Computed values

Q: What does PBEsol give for orthorhombic TaV$_{3}$CN (Imm2) (remark: without LO-TO splitting)?
A: The highest zone-center phonon is 758 cm-1.

Task: estimate the HSEsol result for tetragonal intermetallic HfIr (P4/mmm).
Answer: volume 16.9 Å³/atom

Task: estimate the DD-RSH-CAM+SOC result for tetragonal Mg$_{4}$SeTe$_{3}$ (I-42m) ((001) biaxial strain, ε$_{∥}$ = +1.6%, ε$_{⊥}$ = 0).
Answer: theoretical band gap 3.30 eV

Task: estimate the PBEsol result for tetragonal intermetallic HfNbZnIn (P4mm).
Answer: formation energy -0.11 eV/atom

Task: estimate the PBEsol result for CaNiGa2 (Cmcm).
Answer: resistivity at 300 K 17.6 μΩ cm

Q: What does r2SCAN+rVV10 give for 1T-VSe$_{2}$ (uniaxial [0001] strain of -2%)?
A: The magnetic moment is 0.36 μB/atom.

As measured, MnTe (NiAs type, P63/mmc) has a band gap of 1.3 eV (bulk crystal).
Task: estimate the PBEsol+DMFT result for MnTe (Cmc21).
Answer: theoretical band gap 2.48 eV

Q: What does PBEsol give for orthorhombic Si$_{6}$C$_{3}$SnGe$_{2}$ (Fmm2)?
A: The energy of mixing from Si2CSn and Si2CGe in the Fmm2 structure is -1.208 meV/atom.

Q: What does PET-OMat-S (machine-learned potential) give for orthorhombic intermetallic Pd$_{2}$Cd$_{5}$Cu (Cmmm) (remark: doubtful: it relaxed to a cell whose proportions differ from the given one's by over 8%)?
A: The volume is 18.2 Å³/atom.

Experiment gives SrBi2O6 (P-31m) an optical gap of 2.0 eV (diffuse reflectance).
Q: What does mBJ give for trigonal SrBi$_{2}$O$_{6}$ (strontium bismuth oxide) (P-31m)?
A: The theoretical band gap is 2.55 eV.

Q: What does PBEsol give for HfTaNbC3 (Imm2) (-0.5% uniaxial strain along [100])?
A: The theoretical band gap is 0.00 eV.

Q: What does PBEsol give for orthorhombic MgPb$_{2}$S$_{2}$Se (Immm)?
A: The volume is 23.9 Å³/atom.

Task: estimate the HSE06 result for rhombohedral intermetallic Nb$_{2}$W$_{5}$ (R-3m) (+0.5% (0001) biaxial strain) (remark: doubtful: differences from other cells or methods may come from unequal k-meshes, smearings or other settings).
Answer: mean in-plane stress, positive in tension 1.635 GPa

Q: What does PET-OMat-S+D3(BJ) (machine-learned potential) give for delafossite AgInO$_{2}$?
A: The lowest optical phonon at the zone centre (negative if imaginary) is 77.63 cm⁻¹.

Task: estimate the PBEsol result for AlBP2 (P3m1) (+1% uniaxial strain along [11-20]).
Answer: volume 15.9 Å³/atom

Task: estimate the HISS result for trigonal Ge$_{5}$Si$_{2}$C (P3m1) (uniaxial [11-20] strain of -0.75%).
Answer: volume 18.8 Å³/atom

Q: What does HSE06 give for orthorhombic intermetallic Ta$_{3}$WCo$_{2}$ (Fmm2) (-0.75% (001) biaxial strain)?
A: The volume is 14.8 Å³/atom.

Task: estimate the HSE06 result for CrB-type YGe.
Answer: lowest optical phonon at the zone centre (negative if imaginary) 110.6 cm⁻¹

Q: What does r2SCAN give for InGeGaTe3 (I4mm) (+2% biaxial strain in the (100) plane, other dimensions held) (remark: without LO-TO splitting)?
A: The highest zone-center phonon is 157 cm-1.

Task: estimate the r2SCAN result for triclinic InAl$_{2}$Ga$_{3}$N$_{6}$ (indium aluminum gallium nitride) (P1).
Answer: volume 11.6 Å³/atom

Q: What does rev-vdW-DF2 give for monoclinic TaSe$_{2}$H (Cm)?
A: The theoretical band gap is 1.64 eV.

Task: estimate the MN12-SX result for orthorhombic SiTe (Cmc2$_{1}$) (-1% (010) biaxial strain).
Answer: theoretical smallest direct gap 1.234 eV

Q: What does r2SCAN+D3(BJ) give for monoclinic Sn$_{6}$Si$_{5}$Ge (Cm)?
A: The hole mass (harmonic mean over directions) is 0.099 m_e and the energy of mixing from SnGe and SnSi in the Imm2 structure is 6.033 meV/atom.

Task: estimate the r2SCAN result for rhombohedral ZnMg$_{3}$S$_{3}$Se (R3m).
Answer: static dielectric constant 7.1

Q: What does LDA give for monoclinic I (P2/c)?
A: The lowest optical phonon at the zone centre (negative if imaginary) is 36.93 cm⁻¹.

Task: estimate the PBEsol result for orthorhombic ScGe (scandium germanide) (Cmcm) (+1.6% (001) biaxial strain).
Answer: theoretical band gap 0.00 eV

Experimentally, LaNbO4 (C2/c) has an optical gap of 4.35 eV (from a fit that allows for excitons, at an unstated temperature, by diffuse reflectance, on a powder).
Task: estimate the GW (G0W0 from HSE06) result for t-LaNbO$_{4}$ (uniaxial [001] strain of -3%).
Answer: theoretical smallest direct gap 6.407 eV

Q: What does r2SCAN+rVV10 give for tetragonal intermetallic Ti$_{5}$GaAl$_{4}$ (P4/mmm)?
A: The density of states within about 0.2 eV of the Fermi level is 0.765 states/eV per atom.

Task: estimate the MACE-MPA-0 (machine-learned potential) result for monoclinic SrMg$_{4}$S$_{2}$O$_{3}$ (Cm).
Answer: elastic Debye temperature 336.0 K

Task: estimate the PBEsol result for MnFe2S4 (C2/m) (remark: doubtful: the cells may be in different spin or electronic states, so their differences needn't come from the stated change).
Answer: magnetic moment 0.00 μB/atom

When unstrained ScSi (Cmcm) is measured, the band gap is 0 eV (metallic, no gap).
Q: What does HISS give for CrB-type ScSi (Cmcm) (uniaxial [010] strain of -1%)?
A: The theoretical band gap is 0.00 eV.

Q: What does HSE06 give for orthorhombic intermetallic La$_{2}$ScSn$_{2}$ (Immm)?
A: The density of states within about 0.2 eV of the Fermi level is 0.606 states/eV per atom.